Computed values

[r2SCAN] Cl1 H1 Rb2 [P4/mmm, No. 123]: harmonic average of the effective mass of holes over crystal directions = 1.639 m0, VRH shear modulus G = 8.40 GPa, polycrystalline Young's modulus (Hill) = 21.24 GPa, single-crystal elastic constant C11 = 25.64 GPa, single-crystal elastic constant C12 = 14.76 GPa
[GW (G0W0 from PBEsol)] Cs3 F1 H2 [I4/mmm, No. 139]: calculated E_gap = 4.75 eV
[PBEsol] Ag2 Al1 Te4 Zn1 [Ama2, No. 40]: formation energy per atom = -0.20 eV atom⁻¹
[r2SCAN] scandium disilicide [I4/mmm, No. 139]: formation energy per atom = -0.24 eV atom⁻¹
[LDA] Cs1 Se3 [P-1, No. 2], uniaxial strain ε = +2.4% along [001]: harmonic average of the effective mass of holes over crystal directions = 2.506 m0
[HSE06] Lu4 N4 Pd1 Pt1 [Cmmm, No. 65] (remark: doubtful: it includes the strain energy of another functional's geometry): formation energy per atom = -1.57 eV atom⁻¹
[r2SCAN] Hf3 Pt1 [Pm-3n, No. 223]: average volume per atom = 19.3 Å³ per atom
[EAM (force field)] Fe5 Pd1 Pt6 [Cmmm, No. 65]: VRH shear modulus G = 63.35 GPa, polycrystalline Young's modulus (Hill) = 174.0 GPa, νH = 0.374, longitudinal wave velocity of the polycrystalline aggregate = 4.383 km s⁻¹, transverse sound velocity vt of the polycrystalline aggregate = 1.968 km s⁻¹, Debye temperature from elastic constants = 279.9 K
[GW (G0W0 from HSE06)] rhombohedral perovskite BiAlO₃, (10-10)-plane biaxial strain: +1%: calculated direct band gap = 4.400 eV
[r2SCAN] B1 C3 W3 [Imm2, No. 44]: theoretical density = 14.06 g cm⁻³, average nearest-neighbor distance = 1.874 Å, lattice parameter a = 2.659 Å, lattice constant b = 4.200 Å, c = 12.65 Å, first-shell ⟨d⟩ at the W site = 2.646 Å
[PBEsol] Ba4SiGe3 [Cm], -1.6% uniaxial strain along [010]: average volume per atom = 30.9 Å³ per atom
[r²SCAN+D3(BJ)] Al1 F1 S1 [Amm2, No. 38]: formation energy per atom = -2.00 eV atom⁻¹
[r²SCAN+D3(BJ)] C₇H₅Br₂NO₂ [P-1, No. 2]: average volume per atom = 12.0 Å³ per atom; vs measured: volume = 12.35 Å³/atom (293 K, diffraction)
[HSE06] Cr2 Mn1 Mo1 O8 [Cm, No. 8] (remark: doubtful: it includes the strain energy of another functional's geometry): formation energy per atom = -1.85 eV atom⁻¹
[SOGGA] Cu3Au-type VPt₃: single-crystal elastic constant C12 = 223.7 GPa, single-crystal elastic constant C44 = 165.1 GPa, maximum site-projected spin moment = 1.377 Bohr magnetons, νH = 0.301, longitudinal wave velocity of the polycrystalline aggregate = 4.991 km s⁻¹, transverse sound velocity vt of the polycrystalline aggregate = 2.662 km s⁻¹; vs measured: VPt3 (phase not stated): ordered moment = 1 μB (for V, 1.7 K, atomically ordered)
[r2SCAN] C5 Nb1 Si3 Ti1 [P3m1, No. 156]: theoretical density = 4.053 g cm⁻³, average nearest-neighbor distance = 1.930 Å, lattice parameter a = 3.183 Å, c = 13.31 Å, mean distance between the niobium site and the 4 closest atoms = 2.057 Å